Simulation summary

LiCe2N3 in Immm was studied in r²SCAN+rVV10, where its crystallographic density D_x equals 6.10 g/cm^3, its energy relative to competing phases equals 23 meV atom⁻¹ and its cohesive energy per atom equals 5.53 eV/atom.
A H interstitial defect (H_i) in ScCu2Si2 in I4/mmm was studied in r²SCAN, where its H binding energy (one added atom) equals -0.97 eV, its relaxation volume of one H interstitial equals 2.3 Å^3 and its change in total magnetization of the cell upon insertion of one H atom equals 0.00 Bohr magnetons.
The (101) surface of demicheleite-(I) (BiSI) in Pnma was studied in r²SCAN+rVV10, where its E_vac − E_VBM equals 6.31 eV. In experiments on BiSI (Pnma), the ionisation energy is 6.1 eV (approximate, BiOI contamination on sample surface).
Within effective-mass theory with HSE06 parameters, +0.32%-strained Si with [Ga] = 4 × 10¹⁴ cm⁻³ is found to have an rms radial extent of 2.39 nm.
BaMn2O3 in Immm was studied in r²SCAN+U, where its max. atomic moment equals 4.03 Bohr magnetons, its μ_0M equals 0.00 T and its energy by which FM order is favored over the best competing order equals -79 meV per magnetic atom. As measured, it has an ordered moment of 4.7 μB (for Mn, roughly, at 3 K, by neutron diffraction, on a powder).
Within r²SCAN+rVV10, Zr3Tl2P2 in P-3m1 is found to have a heat of formation of -0.78 eV/atom.
GdRuSi in P4/nmm was studied in r²SCAN, where its max. atomic moment equals 7.22 Bohr magnetons, its μ_0M equals 1.52 T, its absolute DOS spin polarization at E_F equals 4 % and its energy by which FM order is favored over the best competing order equals 26 meV per magnetic atom. In experiments on GdRuSi (P4/nmm), the saturation moment per atom is 2.133 μB (magnetization).
V5Sb4 in I4/m (no spin) was studied in r²SCAN, where its crystallographic density D_x equals 7.37 g/cm^3, its cohesive energy per atom equals 3.89 eV/atom and its total DOS at the Fermi energy equals 0.738 per eV per atom.
Within PET-MAD, the (001) facet of KSrRu4P4 in Cmmm is found to have a MLIP transition-state energy for N2 dissociation on MLIP-relaxed structures of 1.03 eV, a MLIP molecular adsorption energy of N2 (MLIP-relaxed structures) of -0.71 eV and a co-adsorption energy of neighbouring N2 fragments from a machine-learning interatomic potential at its own optimised geometries of -2.19 eV.
Within VASP (mBJ), 1 µm of Ga4AsP3, doped to 1e15 cm⁻³ is found to have a breakdown voltage of 51.6 V, an impact ionisation threshold for electrons of 3.42 eV, an electron drift velocity v_d at breakdown of 0.615 10⁷ cm/s and a field at which a hole creates 10⁴ electron–hole pairs per centimetre travelled of 0.495 MV/cm.
MgSc3W6N12 in P312 was studied in r²SCAN, where its theoretical band gap E_g equals 0.00 eV.
Within VASP (PBEsol, Makov-Payne), Ge in Al13Ga35N48 at +1.35% strain is found to have a depth of the (+/−) level of -0.986 eV and an energy for optical ionization of 0.195 eV.
(Cd, Te)-codoped InSe (10^17.35 and 10^20.5 cm⁻³, respectively) grown at 650 °C and an anion share of 0.85 was studied in VASP (PBEsol with hybrid band edges), where its log10 of the p-type carrier density in 1/cm³ equals 1.038, its log10 of the compensating charge concentration in cm⁻³ equals 17.77, its log₁₀(solubility/cm⁻³) equals 18.29 and its supersaturation of the dopant equals -0.207 eV.
Within r²SCAN, LuAlO3 in R3c is found to have an ion-clamped dielectric constant (r²SCAN) of 3.89.
NdBO3 in P2_1/m was studied in r²SCAN, where its atomic volume equals 12.2 Å³/atom. Experimentally, NdBO3 (P-1) has a volume of 12.10 Å³/atom (293 K, diffraction).
Within PET-OMat, on slabs that it relaxed and DFT didn't, Y2Fe2Br in P-6m2 (face: (0 0 1)) is found to have an area-weighted surface energy ⟨γ⟩ from the Wulff construction (MLIP-relaxed slabs, no DFT relaxation) of 0.43 J/m^2, a fraction of the equilibrium crystal shape covered by its dominant {hkl} family, from slabs relaxed only with a machine-learning potential of 72 %, an equilibrium morphology flatness (slabs optimized with a machine-learning force field alone) of 5.56, an equilibrium crystal shape (ECS) elongation from MLIP-only slab relaxations of 1, an ECS sphericity from surface slabs optimised with an ML potential alone of 0.60 and a relative area of {001} on the equilibrium crystal shape (ECS), from slabs optimised with an ML interatomic potential alone of 72 %.
a crystal of WS2 grown at anion share 0.65 and a temperature of 900 °C, with niobium doping of 10^18.7 per cm³ was studied in HSE06 defect energies in mass action (remark: an upper limit), where its log10 of the compensating charge concentration in cm⁻³ equals 12.
Within VASP (PBEsol with hybrid band edges), 10^19.8 cm⁻³ Al-doped Si after growth at 650 °C in 10^−2 bar of hydrogen followed by an anneal at 375 °C is found to have a log10 of the p-type carrier density in 1/cm³ of 19.63, an acceptor binding energy of 0.0327 eV and a supersaturation of the dopant of 0.596 eV.
CuAlSiTe4 in I-4 was studied in HSE, where its theoretical band gap E_g equals 1.60 eV.
the Au(111) surface was studied in RPBE, where its lowest swap energy with the first subsurface layer equals 0.00 eV, its height of OH above the scaling line equals 0.10 eV and its dissolution potential U_diss equals 1.50 V.
Within BEEF-vdW, LaN in R3m is found to have a heat of formation of -1.30 eV/atom. In the lab, LaN (NaCl type, Fm-3m) shows a formation enthalpy of -72 kcal/mol.
Within r²SCAN with spin-orbit coupling, rhombohedral BiAlO3 in R3c is found to have a valence-band-edge valley splitting calculated with r²SCAN of 24 meV.
MoSeBr in F-43m was studied in HSE, where its theoretical min. direct gap equals 1.72 eV.
Within VASP (LDA), the Sn recoil in GaSb under +2.5% strain is found to have an E_a (return) of 0.416 eV and a pair relaxation volume of -4.45 Å^3.
Within r²SCAN, the (103) facet of HfNi2Si2 in I4/mmm (non-spin-polarized) is found to have a work function φ of 4.50 eV.
ordered Na0.5Li0.5H in R-3m was studied in GGA-PBE, where its net magnetization equals 0.00 Bohr magnetons per atom.
ZnAl2O4 spinel was studied in r²SCAN+U, scaled to measurement, where its Mn⁴⁺ R-line energy (r²SCAN+U) equals 1.84 eV.
Within VASP (PBEsol with hybrid band edges), 950 °C-grown ZnTe + 20% CdTe alloy (anion share 1, Li dopant at 10^18.9 atoms/cm³) is found to have a log10 of the p-type carrier density in 1/cm³ of 18.45, an acceptor binding energy of 0.0457 eV and a supersaturation of the dopant of -0.415 eV.
Ba3Sc2O5Cl2 in I4/mmm was studied in r²SCAN+rVV10, where its crystallographic density D_x equals 5.03 g/cm^3, its energy relative to competing phases equals -21 meV atom⁻¹ and its cohesive energy per atom equals 6.12 eV/atom.
The (112) surface of NdNiSi in I41md was studied in RPBE, where its activation barrier E_a for dissociating gaseous N2 on the surface, calculated with the RPBE functional equals 1.10 eV, its ΔE‡(N2* dissociation, RPBE) equals 1.62 eV, its transition-state energy E_TS for dissociative adsorption of N2 with the RPBE functional equals 1.10 eV, its adsorption energy of intact N2 (RPBE) equals -0.51 eV and its RPBE energy of N2 fragments coadsorbed on neighboring sites equals -0.50 eV.
Within r²SCAN, Li4ZnS3 in Imm2 is found to have a heat of formation of -1.36 eV/atom.
LaUS2 in R-3m was studied in r²SCAN, where its theoretical band gap E_g equals 0.00 eV.